compound & space group & theory & cell volume per atom [Å³/atom] & measured \\
\hline
tetragonal Ba3InS4Cl & I4/mcm, No. 140 & MS2 & 28.2 & volume = 27.93 Å³/atom (296 K, diffraction) \\